KLaHfBiO6 (space group F-43m) was studied in PBE+U, where its electronic DOS in a window of about ±0.2 eV centered on the Fermi energy equals 0.223 states/eV per atom. Within MACE-MPA-0 (machine-learned potential), BaFe2HfO6 (space group R3) is found to have a mean atomic volume of 12.9 Å³ per atom. Within DFT (PBEsol), cubic BaTiO3 (space group Pm-3m) (+0.75% shear strain between [001] and [110]) is found to have an average nearest-neighbor distance of 2.156 angstrom, a shortest center-to-vertex distance in the O coordination polyhedron of 1.992 angstrom and a distance from O to its farthest first-shell neighbor of 1.992 angstrom. Within DFT (PBEsol), Pt4GeSi3 (space group Pm) (+2.4% uniaxial strain along [100], other dimensions held) is found to have an average nearest-neighbor distance of 2.442 angstrom, a shortest center-to-vertex distance in the Ge coordination polyhedron of 2.520 angstrom and a distance from Ge to its farthest first-shell neighbor of 2.950 angstrom. Cu2AsBr (space group P3m1) was studied in PET-OMat-S (machine-learned potential), where its wavenumber of the lowest-lying optical phonon at the Brillouin zone centre (negative if imaginary) equals 42.06 cm⁻¹. Sc2GaN3 (space group Immm) was studied in DFT (PBEsol) (remark: doubtful), where its wavenumber of the lowest-lying optical phonon at the Brillouin zone centre (negative if imaginary) equals 98.75 cm⁻¹. tetragonal zirconium oxide sulfide (space group P4/nmm) (+1% isotropic strain within the (001) plane) was studied in DFT-LDA (remark: without LO-TO splitting), where its highest optical phonon frequency at Γ equals 566 cm⁻¹. Within r2SCAN meta-GGA, alpha-quartz silicon(IV) oxide (space group P3121) (remark: doubtful: it includes the strain energy of another functional's geometry) is found to have an energy per atom referenced to the P6222 structure of -8.05 meV per atom. Within DFT-LDA, lanthanum yttriate (space group P3m1) (+4.5% isotropic strain within the (10-10) plane) is found to have a mean atomic volume of 14.8 Å³ per atom. tin(IV) oxide (space group C2221) was studied in PET-MAD-S 1.6+D3(BJ) (machine-learned potential), where its mean atomic volume equals 21.2 Å³ per atom. Experiment gives SnO2 (P42/mnm) a volume of 11.91 Å³/atom (diffraction). Gd3Ag2P4 (space group Pnnm) was studied in PBE+U, where its a-axis lattice constant equals 6.052 angstrom, its unit cell dimension b equals 15.45 angstrom and its lattice parameter c equals 4.212 angstrom. Within GFN1-xTB (tight binding), B4SbP3 (space group P-43m) is found to have a mean atomic volume of 13.1 Å³ per atom.